DFT results

## Ba4PbTi5O15 (barium lead titanium oxide) in P4/mmm
WC results
remark: doubtful: it includes the strain energy of another functional's geometry
heat of formation: -3.01 eV per atom

## Bi4O3Se3 in C2, lattice parameters set to Bi4O3S3 values
PBE+D3(BJ) results
remark: without LO-TO splitting
ω_max(Γ): 387 cm-1

## SnPtS2Se2, sheet
HSE06 hybrid DFT results
calculated direct band gap: 1.956 eV

## Ti2PtNiSi4 in Pm, +0.8% biaxial strain in the (001) plane
DFT (PBE) results
lattice parameter a: 5.460 Å
cell parameter along the b axis: 3.695 Å
cell parameter along the c axis: 5.964 Å
crystal density: 6.374 g/cm^3
mean nearest-neighbor separation: 2.417 Å
shortest Si–neighbor distance in the first coordination shell: 2.303 Å

## Ru2CuNi in Pmmm
WC results
atomic volume: 12.3 Å³ per atom

## Ti2TaNbAl12 intermetallic in Pmmm, uniaxial [100] strain of +1%
r2SCAN meta-GGA results
atomic volume: 15.7 Å³ per atom

## SrZrO3 (strontium zirconium oxide) in R3m
LAK results
atomic volume: 14.6 Å³ per atom
experiment: SrZrO3 (Pnma): volume = 13.79 Å³/atom (diffraction)

## Ba4SrO5 in I4/mmm
rigid-ion Morse (force field) results
remark: without LO-TO splitting
ω_max(Γ): 456 cm-1

## KTaF6 in P42/mcm
DFT (PBEsol) results
heat of formation: -3.26 eV per atom

## bcc Cr
DFT (PBE) results
remark: doubtful
near-Fermi-level density of states (DOS, window half-width ≈ 0.2 eV): 0.709 states/eV per atom
mean Fermi velocity ⟨vF⟩: 5.225 10⁵ m/s
Voigt–Reuss–Hill shear modulus: 126.5 GPa
Young's modulus (Voigt–Reuss–Hill average): 326.6 GPa
elastic tensor component C11: 496.3 GPa
elastic tensor component C12: 142.7 GPa
experiment: shear modulus = 115 GPa (293 K, isotropic aggregate), Young's modulus = 279.1 GPa (isotropic), C11 = 346 GPa (single crystal), C12 = 67.8 GPa (single crystal, 293 K)

## Si2CN4 in Aea2, +2.4% isotropic strain within the (001) plane
GFN1-xTB (tight binding) results
remark: doubtful
mh* (harmonic average over directions): 2.364 m0

## Bi7AsS4 in P3m1
r2SCAN+rVV10 results
remark: doubtful: it includes the strain energy of another functional's geometry
heat of formation: -0.18 eV per atom